DFT results

compound  symmetry  case  functional  remark  net magnetic moment [μB per atom]  observed
TiRhCoGe  R3m  +1.6% biaxial strain in the (0001) plane  r²SCAN  -  0.00  -
Ca6Eu  R-3, rhombohedral  -1.2% (0001) biaxial strain  r²SCAN  -  1.09  -
MnPd2Al4  R-3m  on the lattice of MnNi2Al4  LDA  -  0.19  -
CrPbCs2Cl6  Fm-3m, cubic  antiferromagnetic order between adjacent (001) planes  HSE06  -  0.00  -
FeNi  P42/mmc, tetragonal  initialized in the P42/mmc phase  HISS  -  1.88  Fe0.5Ni0.5 (alloy, Fm-3m): saturation moment per atom = 1.65 μB (magnetisation)
Mn4Co8Ge3Si  R-3m  -  PBEsol  -  1.25  -
CoNiCu  P3m1  at 4 GPa  LDA  -  0.65  -
MnC18N5H16O4  P-1, triclinic  uniaxial strain ∥ [001]: +4.5%  r²SCAN  -  0.09  -
CdFe5  Cmmm, orthorhombic  lattice parameters set to Fe5Zn values  BEEF-vdW  -  1.88  -
VInO3  P63/mmc  on the lattice of VGaO3  r2SCAN+rVV10  -  0.40  -
CuCoIrTi  F-43m, cubic  -  WC  -  0.15  -
GaMnCo2  P4/mmm, tetragonal  P4/mmm ordered phase, 67% dissimilar pairs  r²SCAN  -  1.15  GaMnCo2 (cubic Heusler, Fm-3m): saturation moment per atom = 1.01 μB
MoSn2O6  P42/mnm  -  LDA  -  0.14  -
Cr3Ge  Fm-3m, cubic  -1% (111) biaxial strain  TASK  -  0.60  -
Ni8Pt2Co  C2/m, monoclinic  +0.5% (010) biaxial strain  HSE06  -  0.88  -
Mn4CrNb5  P4/mmm, tetragonal  -4.5% (001) biaxial strain  HSE06  doubtful: a missing or small moment may come from starting with too little spin, or none  0.00  -
Ag4Au5Mn  P2/m  -  HSE06  not the ground state  0.46  -
PdNiCo3Fe5  Cm, monoclinic  uniaxial strain ∥ [010]: -0.75%  PBEsol  -  1.98  -
Pt2Co3In3  P-62m  -  optPBE-vdW  -  0.48  -
CuAg2NiO4  P2/m, monoclinic  -  r²SCAN  doubtful  0.33  -
RhV  Pmma, orthorhombic  lattice parameters set to NbRh values  AM05  -  0.39  -
MnF3 (manganese trifluoride)  C2/c, monoclinic  ↑↓↑↓ spin order  WC  -  0.00  -
L12 trinickel aluminide  -  uniaxial strain ∥ [111]: +1.6%  r²SCAN  -  0.22  unstrained Ni3Al (Pm-3m): saturation moment per atom = 0.0563 μB (magnetization measurement)
Mn3Fe3PdNi  C2/m  -  PBEsol  -  2.05  -